Calculated properties

| Crystal | Space group | System | Functional | Cell volume per atom [Å³ per atom] | measured |
|---|---|---|---|---|---|
| zinc-blende tin carbide | - | - | PBE | 17 | - |
| orthorhombic lead sesquioxide | Cmcm, #63 | [100] axis strained uniaxially by -1% | PBEsol | 15 | unstrained Pb2O3 (P21/c): volume 15.28 Å³/atom (diffraction) |
| rhombohedral SnSiGeC | R3m, #160 | - | WC | 19 | - |
| orthorhombic ordered Zr0.75Hf0.25O2 | Pmmm, #47 | - | PBEsol | 11 | - |
| SiSn | P63/mmc | - | r2SCAN | 22 | - |
| molybdomenite (lead selenite) | - | - | PET-MAD-S 1.6 (machine-learned potential) | 16 | volume 16.00 Å³/atom (diffraction) |
| tetragonal LuY2O4Cl | P4/mmm, #123 | - | PBE | 17 | - |
| hexagonal Ga3PAs2 | P63mc, #186 | (10-10)-plane biaxial strain: +0.8% | PBE | 23 | - |
| Pb3ZrTi2O9 | Cmm2 | - | PBE | 14 | - |
| trigonal Ni5Cu3Al4 | P3m1, #156 | at p = 5 GPa | PBEsol | 11 | - |
| trigonal cadmium germanium nitride | P3m1, #156 | (0001)-plane biaxial strain: +2% | PET-OMat-S (machine-learned potential) | 14 | - |
| spinel HgAl2S4 | - | - | SevenNet-0+D3(BJ) (machine-learned potential) | 19 | HgAl2S4 (I-4): volume 22.07 Å³/atom (diffraction) |
| tetragonal Mg2CdZnO4 | P4/mmm, #123 | (110)-plane biaxial strain: -1% | PBEsol | 11 | - |
| wurtzite cadmium sulphide | P63mc, #186 | - | r2SCAN | 26 | volume 25.12 Å³/atom (diffraction) |
| WGeSi | I4mm | - | LAK | 14 | - |
| rhombohedral HgSnBi2 | R3m, #160 | - | PBE | 40 | - |
| orthorhombic WMoSSe3 | Pmn21, #31 | - | PBE+D3(BJ) | 19 | - |
| tetragonal LiBiZr2O6 | P4/mmm, #123 | - | SevenNet-0 (machine-learned potential) | 14 | - |
| Rb2ScAgBr6 | Fm-3m | +1.5% biaxial strain in the (111) plane | PET-OMat-S (machine-learned potential) | 34 | - |
| Ga4AlN5 | R3m | - | optB88-vdW | 12 | - |
| monoclinic AlB2N2P | Cm, #8 | [001] axis strained uniaxially by -0.5% | PBE+D3(BJ) | 13 | - |
| cubic zinc telluride | F-43m, #216 | - | PET-OMat-S (machine-learned potential) | 30 | volume 28.22 Å³/atom (diffraction) |
| tetragonal AlNbRu6 | P4/mmm, #123 | (001)-plane biaxial strain: +3.6% | PBEsol | 14 | - |
| monoclinic ordered Ga0.5Al0.5N | Cm, #8 | (001)-plane biaxial strain: -1.2% | PBE | 11 | - |